DFT results

Task: estimate the r2SCAN meta-GGA result for PdAgSn6 (R-3) (on the lattice of NiAgSn6).
Answer: density of electronic states g(E) within roughly 0.2 eV on either side of the Fermi level 0.407 states/eV per atom

Task: estimate the r2SCAN meta-GGA result for Ir3PtAg (R3m) (P = 2.5 GPa).
Answer: density of electronic states g(E) within roughly 0.2 eV on either side of the Fermi level 1.099 states/eV per atom

Task: estimate the Stillinger-Weber (force field) result for HgZn3SeTe3 (Amm2).
Answer: Hill shear modulus 23.75 GPa, Hill Young's modulus E_H 63.34 GPa, VRH Poisson's ratio 0.334, longitudinal wave velocity of the polycrystalline aggregate 3.869 km/s, v_t (polycrystal) 1.934 km/s and θ_D from elastic constants 212.6 K

Task: estimate the GAM result for Bi6Se5 (C2/m).
Answer: density of electronic states g(E) within roughly 0.4 eV on either side of the Fermi level 0.463 states/eV per atom

Q: What does LAK give for CsKGe2Sb2 (P3m1) (with the lattice vectors of CsKGe2As2)?
A: The photon energy at which the absorption coefficient reaches 10 μm⁻¹ is 2.089 eV, the reflectance (589 nm) is 36.45 %, the n(589 nm) is 3.984, the 589 nm extinction coefficient is 0.485, the n(193 nm) is 1.018 and the 193 nm extinction coefficient is 2.012.

Q: What does rev-vdW-DF2 give for Ti5S4Se6 (Cm) (Cm chemical order, 47% hetero-pairs)?
A: The density of electronic states g(E) within roughly 0.4 eV on either side of the Fermi level is 0.338 states/eV per atom and the energy relative to the C2/m ordering with 53% unlike pairs is -2.936 meV atom⁻¹.

Q: What does HSE06+D3(BJ) give for C10F8 (P21/c) (at 1.5 GPa)?
A: The calculated min. direct gap is 4.022 eV.

Task: estimate the DFT (PBEsol) result for D022 niobium trialuminide.
Answer: density of electronic states g(E) within roughly 0.2 eV on either side of the Fermi level 0.157 states/eV per atom and average v_F 2.953 10⁵ m/s

Q: What does evGW0@r2SCAN give for BClBrI (P2_1/m)?
A: The calculated min. direct gap is 6.900 eV.

Q: What does MGGAC give for C19H14F6N2 (P-1) (at 0.5 GPa) (remark: doubtful)?
A: The hole conductivity effective mass (directional harmonic mean) is 4.897 m0.

Q: What does SCAN0 give for TlGaSSe (P6_3mc) (+3.6% uniaxial deformation along [11-20], cell otherwise fixed)?
A: The calculated bandgap energy is 1.5 eV.

Q: What does r2SCAN+rVV10 give for Al7AsSb6 (I-4m2)?
A: The ΔE_f is -0.3 eV per atom.

Q: What does DFT-LDA give for Li2CN2 (I4/mmm) (+1% biaxial strain in the (001) plane, other dimensions held) (remark: without LO-TO splitting)?
A: The highest optical phonon frequency at Γ is 2085 cm⁻¹.
Experiment gives unstrained Li2CN2 (I4/mmm) a highest zone-centre phonon of 2035 cm⁻¹ (powder, diffuse-reflectance FTIR).

Task: estimate the DFT (PBEsol) result for TlNa2Bi (Pmmn).
Answer: calculated density 6.935 g cm⁻³, average nearest-neighbor distance ⟨d_NN⟩ 3.265 Å, a 5.318 Å, b lattice parameter 7.543 Å, c-axis lattice parameter 5.484 Å and average distance from the Tl site to its 16 nearest neighbors 3.723 Å

Q: What does DFT (PBEsol) give for CdCr2GeO6 (R3)?
A: The calculated density is 6.203 g cm⁻³, the average nearest-neighbor distance ⟨d_NN⟩ is 1.948 Å, the a is 5.102 Å, the c-axis lattice parameter is 13.72 Å and the average distance from the Ge site to its 6 nearest neighbors is 1.929 Å.

Task: estimate the PBEsol+SOC result for Gd2CN2O2 (P-3m1) (+1.5% biaxial strain in (0001), no Poisson relaxation).
Answer: hole conductivity effective mass (directional harmonic mean) 2.986 m0, maximum spin magnetic moment on a single atom 6.740 μB and largest orbital moment magnitude on any atom 0.016 μB

Q: What does r2SCAN+rVV10 give for lead metagermanate (Pmmn)?
A: The median optical transition energy is 7.068 eV.

Q: What does SevenNet-0 (machine-learned potential) give for Zr2OsCo (R-3m) (ε_biax = +1.5% in the (110) plane) (remark: not the ground state)?
A: The total energy per atom referenced to zero strain is 3.366 meV atom⁻¹ and the average of the two in-plane principal stresses (tension taken as positive) is 2.055 GPa.

Task: estimate the AM05 result for RbICl6 (R-3m).
Answer: average volume per atom 33 Å3/atom

Task: estimate the DFT-LDA result for InAl4AsPSb3 (P1) (P1 chemical order, 60% hetero-pairs) (remark: doubtful: it includes the strain energy of another functional's geometry).
Answer: ΔE_f -0.2 eV per atom

Q: What does r2SCAN meta-GGA give for HgZn4S2Te3 (R3m) (ε_biax = +1% in the (0001) plane)?
A: The average volume per atom is 26 Å3/atom.

Task: estimate the HSE06 hybrid DFT result for Ta2Se5 (C2/c).
Answer: calculated min. direct gap 0.539 eV

Task: estimate the DFT (PBEsol) result for TaNbV2O6 (R3).
Answer: magnetic moment per atom 0.4 Bohr magnetons per atom

Task: estimate the r2SCAN0 result for Be2CdZn2Se5 (I-4m2).
Answer: calculated bandgap energy 3.6 eV

Q: What does DFT (PBEsol) give for NpPt (Cmcm) (+3% biaxial strain in (001), no Poisson relaxation)?
A: The average nearest-neighbor distance ⟨d_NN⟩ is 2.866 Å, the d_min(Pt–first shell) is 2.866 Å and the d_max from Pt to its first coordination shell is 3.159 Å.

Task: estimate the HSE06 hybrid DFT result for NiAs-type magnesium telluride (ε_biax = +4.5% in the (0001) plane).
Answer: relative change in the (0001) interplanar spacing -2.441 %

Q: What does rVV10 give for phenanthrene (C14H10) (P = 3 GPa) (remark: doubtful: the cell isn't fully relaxed)?
A: The average volume per atom is 8 Å3/atom.
Experimentally, C14H10 (P21) at ambient pressure has a volume of 10.09 Å³/atom (diffraction).

Task: estimate the HSE06 hybrid DFT result for Ni8Si (I4/mmm) (remark: doubtful).
Answer: ΔE_f -0.2 eV per atom

Task: estimate the BLYP result for Ir3GaGe2 (P6/mmm).
Answer: density of electronic states g(E) within roughly 0.2 eV on either side of the Fermi level 0.458 states/eV per atom

Q: What does mTASK give for C2H6Mg (P2_1/c)?
A: The average electron effective mass is 0.48 m0.

Task: estimate the optPBE-vdW result for C3S8 (P-1) (P = 3 GPa).
Answer: calculated min. direct gap 1.445 eV

Task: estimate the DFT (PBEsol) result for Cu4Al4Se7S (Imm2).
Answer: ΔE_f -0.6 eV per atom